DFT results

a study of an altermagnet's splitting in HSE06 (with r²SCAN's k-mesh correction) gives orthorhombic PbCuO2 [No. 74] (remark: from a coarse k-mesh) an average altermagnetic spin splitting (HSE06) of 0.044 eV.

r²SCAN+rVV10 gives triclinic Bi3NbO5 [No. 2] a density ρ of 8.42 g/cc, a formation energy with respect to competing phases of 45 meV/atom, a crystal binding energy relative to isolated atoms of 4.96 eV per atom and a DOS(E_F) of 0.08 per eV per atom.

DFT-HSE06 predicts that ilmenite-type calcium stannate has a calculated energy gap of 4.8 eV. Measurements on it find a band gap of 4.4 eV (powder, optical absorption).

DFT-r2SCAN gives rhombohedral Fe4Ge3 [No. 166] a formation energy from the elements of 0.1 eV per atom.

r²SCAN+DMFT at 600 K, paramagnetic gives tetragonal Ba3RhNb4O15 [No. 127] (double counting: following, bands: r2scan, kelvin: 600) a paramagnetic DMFT band gap of 0.0 eV, a m*/m_band (DMFT) of 1.28, a γ per formula unit (DMFT) of 9.4 mJ/(mol K²), a largest long-lived local moment of the paramagnet along a single axis from dynamical mean-field theory of 0.24 μ_B and a largest DMFT instantaneous local moment m_inst along the spin quantisation axis of 1.30 μ_B.

DFT-HSE06 gives orthorhombic Ba2Fe3O7 [No. 36] a calculated energy gap of 2.6 eV.

DFT-r2SCAN gives Ba2SnGeO6 [P63/mmc] a net magnetization of 0.0 μB per atom.

r²SCAN+rVV10 predicts that monoclinic Cu4OI2 [No. 12] has a density ρ of 5.53 g/cc, a formation energy with respect to competing phases of 181 meV/atom and a crystal binding energy relative to isolated atoms of 3.34 eV per atom.

r²SCAN+rVV10 predicts that Y2TiSnO6 [R-3] has a volume of 15 Å3/atom.

r²SCAN+rVV10 gives triclinic Si2Se3 [No. 1] a net magnetization of 0.0 μB per atom.

DFT-r2SCAN gives Au5BO4 [P1] a net magnetization of 0.0 μB per atom.

r²SCAN+rVV10 gives MgNb2RuSe6 [P2/m] (remark: the magnetic order is undecided) a largest atom-resolved magnetic moment of 0.18 μ_B, a saturation magnetization of 0.00 T, a magnitude of the spin polarisation P at the Fermi energy of 0.00 % and a magnetic energy difference ΔE = E_other − E_FM (lowest-energy other order) of -4 meV per magnetic atom.